{"compound": "TaCoRh2", "space_group": "#123", "method": "PBEsol", "mean atomic volume [Å3/atom]": 13.4}
{"compound": "B1 BaTe", "experiment": "volume = 42.62 Å³/atom (diffraction)", "method": "PET-MAD-S 1.6+D3(BJ) (machine-learned potential)", "mean atomic volume [Å3/atom]": 42.8}